Computed values

MgHgTe2 (I-42d) | N12 (remark: without LO-TO splitting) | highest optical phonon frequency at Γ 250 cm^-1
Sc2V3O8 (100) surface (C2/m), 5.0 Å thick film | r2SCAN+rVV10 | net magnetization 0.38 μB per atom
In3GaTe2Se2 (Pm) | r2SCAN+D4+SOC | m_h* (harmonic average over directions) 0.205 mₑ
InGaAlAs3 (C2), neutral Ga-on-As antisite (next to 2 Al, 1 Ga and 1 In), 36-atom cell, from the pure elements | HSE (remark: doubtful: it includes the strain energy of another functional's geometry) | defect formation energy 2.98 eV
InGa2Al2N5 (I4mm) | HSE12 | theoretical E_g 2.01 eV
Nb2VAu (110) surface (P4/mmm), 11.4 Å thick film | r2SCAN+SOC | specific surface energy 1.97 J/m2
Mg2Pd4In3 (11-20) surface (P-3m1), 6.8 Å thick film | HSE (remark: doubtful: it includes the strain energy of another functional's geometry) | specific surface energy 0.91 J/m2
Pt3Au2 (P-3m1), neutral C interstitial defect, 35 atoms per supercell | r²SCAN | maximum atomic displacement in the host lattice 0.073 Å
Bi3SeS3 (P21/m), (010) surface, 5.7 Å film | HSE (remark: doubtful: it includes the strain energy of another functional's geometry) | specific surface energy 0.28 J/m2
Pb3SnS4 (10-10) surface (R-3m), 4.8 Å thick film | GGA-PBEsol | electron affinity (EA) 4.18 eV
Hf3Zn3N (Fd-3m), Fe replacing Zn (6-fold site), site fraction 1/12 | GGA-PBEsol | substitution energy E_sub 0.42 eV
Sc4CoSb (010) surface (C2/c), 12.2 Å thick film | r²SCAN | specific surface energy 0.84 J/m2
tetrataenite (NiFe), Ge replacing Fe, site fraction 1/16 | GGA-PBEsol | substitution energy E_sub -0.68 eV
Pb3Se2S (Cmcm) | mBJ | theoretical E_g 0.55 eV
ZnV2O4 (I41/amd) | HSE12s (remark: not the ground state) | highest spin magnetic moment among all atomic sites 1.690 μ_B [measured: ordered moment 0.65 μB (for V, 1.8 K, neutron powder diffraction)]
ScTi2Fe3 (P4/mmm), vanadium replacing Ti, site fraction 1/8 | r2SCAN+rVV10 | density of states within about 0.4 eV of the Fermi energy 0.502 states/eV per atom